Computed values

Ga4Ba3Ge2 (space group C2/m) | DFT-r2SCAN | E_form -0.6 eV/atom
MoSrS3 (space group Pm-3m), 6 GPa | WC | volume 20 Å³/atom
Ag2Sn2SiGeSe8 (space group C2), -1% biaxial strain in the (010) plane | DFT-r2SCAN | volume 29 Å³/atom
Mn4GaPb3 (space group R3), on the lattice of Mn4GaGe3 | DFT-PBEsol | calculated band-gap energy 0.0 eV
Cd4OTe3 (space group P3m1) | TM | E_form -0.3 eV/atom
ZnSe (space group R-3m) | MVS | harmonic average of the effective mass of holes over crystal directions 0.718 m_e; vs observed: ZnSe (F-43m): hole mass 0.6 m_e (density-of-states)
Ta2Sn2O7 (space group C2/m), (001) biaxial strain, ε = +2% | DFT-PBEsol | volume 14 Å³/atom; vs observed: unstrained Ta2Sn2O7 (Fd-3m): volume 13.08 Å³/atom (diffraction)
MoTiSiC3 (space group P3m1) | DFT-r2SCAN | mean density of states in a window of roughly ±0.2 eV centred on EF 0.396 states/eV per atom
ordered Ta0.25Nb0.75C (space group P21/m), 3 GPa | DFT-r2SCAN | a 6.311 Å | lattice parameter b 4.471 Å | c 7.049 Å | volumetric mass density 9.476 g/cm³ | mean distance to the closest neighbouring atom 2.216 Å
AlGa2ScN4 (space group Pmm2) | PET-OMat-S (machine-learned potential) | E_form -1.0 eV/atom
LuHBrI (space group P-3m1) | DFT (LDA) | volume 22 Å³/atom
Al4SiO8 (space group C2/m) | DFT-r2SCAN | volume 9 Å³/atom
C11b AlCr2 (space group I4/mmm), uniaxial [001] strain of +1% | DFT (LDA) | volume 12 Å³/atom
MoRu2CrN4 (space group P-3m1) | SevenNet-0 (machine-learned potential) | Hill shear modulus 41.47 GPa | E_Hill 114.6 GPa | c11 265.7 GPa | c12 114.1 GPa | c13 96.91 GPa | c33 305.1 GPa
Li2CaGeSe4 (space group I-42m), on the lattice of Li2PbGeSe4 | GW (G0W0@HSE06) | calculated Eg (direct) 2.814 eV
V2S3Se (space group P3m1) | r²SCAN+rVV10 (remark: doubtful: it includes the strain energy of another functional's geometry) | E_form -1.0 eV/atom
Sb2SSeTe (space group C2/m), -3% (100) biaxial strain, out-of-plane dimension fixed | PET-OMat-S+D3(BJ) (machine-learned potential) | elastic strain energy 15.51 meV/atom | ⟨σ∥⟩ (tension positive) -3.260 GPa
LuYCl2Br4 (space group C2) | PET-MAD-S 1.6+D3(BJ) (machine-learned potential) | volume 33 Å³/atom
CeGa (space group Cmcm) | DFT-PBEsol | volume 24 Å³/atom
GeSe (space group P63/mmc) | rMS-RPBEl | volume 23 Å³/atom; vs observed: GeSe (Pnma): volume 22.91 Å³/atom (diffraction)
NbTaCr2C4 (space group P2/m) | vdW-DF2 | mean density of states in a window of roughly ±0.2 eV centred on EF 0.508 states/eV per atom | spin polarization P close to the Fermi level 28.55 % | maximum site-projected spin moment 1.904 μB
MnBa2TeO6 (space group P4/mmm) | DFT-PBEsol (remark: without LO-TO splitting) | maximum zone-center phonon frequency (no LO-TO splitting) 443 1/cm
Ir2CoPdSi2 (space group P3m1), -3% biaxial strain in the (0001) plane, other dimensions held | DFT-HSE06 | net magnetic moment μ 0.3 μB/atom
GaCoIrV (space group F-43m) | N12 | calculated band-gap energy 0.0 eV
Ca2Ni2O5 (space group P4/mmm), +3.6% biaxial strain in the (110) plane | DFT-HSE06 (remark: doubtful) | calculated band-gap energy 0.7 eV
Al3Cu2Sc (space group P6/mmm) | rMS-RPBEl (remark: doubtful: it includes the strain energy of another functional's geometry) | E_form -0.4 eV/atom
Cu4Cd3GeBi4 (space group P-43m) | DFT-r2SCAN | mean density of states in a window of roughly ±0.4 eV centred on EF 0.339 states/eV per atom
TiAl8 (space group I4/mmm) | DFT-PBEsol | c33 146.8 GPa | c44 26.78 GPa | ν_VRH 0.399 | polycrystalline longitudinal sound velocity 6.269 km/s | polycrystalline transverse sound velocity 2.565 km/s | Debye temperature from elastic constants 342.7 K
ZrAgPb (space group I4/mmm) | MACE-MPA-0 (machine-learned potential) | c44 18.65 GPa | ν_VRH 0.352 | polycrystalline longitudinal sound velocity 3.687 km/s | polycrystalline transverse sound velocity 1.763 km/s | Debye temperature from elastic constants 208.9 K
SiCl2F3I (space group Cmce), 0.5 GPa | r²SCAN+D3(BJ) | first-shell Cl bond distance (max.) 2.517 Å | volume change -3.864 %
In2O (space group R-3m) | TASK | mean density of states in a window of roughly ±0.2 eV centred on EF 0.170 states/eV per atom
Y4SiGeSe2 (space group Cmmm) | DFT-r2SCAN | E_form -1.6 eV/atom